Simulation summary

hybrid DFT (HSE06) run on ZnSnSSe, isolated sheet finished: calculated smallest valence-to-conduction band gap at the same k-point = 1.166 eV
r2SCAN+D3(BJ) run on ordered AlAs0.75P0.25 (P3m1) finished: calculated smallest valence-to-conduction band gap at the same k-point = 2.292 eV
hybrid DFT (HSE06) run on ScLiAs2O7 (C2) finished: calculated smallest valence-to-conduction band gap at the same k-point = 5.612 eV
hybrid DFT (HSE06) run on TiMgO3 (Cm) finished: calculated smallest valence-to-conduction band gap at the same k-point = 4.182 eV [experimental value: TiMgO3 (geikielite, R-3): band gap = 3.7 eV]
PBE+D3(BJ)+SOC run on alpha-GaN finished: calculated smallest valence-to-conduction band gap at the same k-point = 2.052 eV [experimental value: band gap = 3.4 eV (wurtzite, optical)]
HSE06@PBE run on 1T-SnS2 finished: calculated smallest valence-to-conduction band gap at the same k-point = 2.593 eV [experimental value: smallest direct gap = 2.88 eV (optical measurement)]
revPBE run on ordered Si0.5Ge0.5 (P-6m2), under uniaxial strain of +1% in the [11-20] direction finished: calculated smallest valence-to-conduction band gap at the same k-point = 0.546 eV
DFT (LDA) run on TaSbO5 (Pm), at p = 12 GPa finished: calculated smallest valence-to-conduction band gap at the same k-point = 3.010 eV
DFT (LDA) run on ordered Sn0.5Ge0.5S2, isolated sheet finished: calculated smallest valence-to-conduction band gap at the same k-point = 1.088 eV
mBJ run on chalcopyrite ZnGeAs2 finished: calculated smallest valence-to-conduction band gap at the same k-point = 1.125 eV [experimental value: band gap = 1.15 eV]
DFT (PBEsol) run on thortveitite-type V2Cd2O7 finished: calculated smallest valence-to-conduction band gap at the same k-point = 2.526 eV
PBE+D4 run on Al2InN3 (Cm), -1.2% (010) biaxial strain finished: calculated smallest valence-to-conduction band gap at the same k-point = 2.011 eV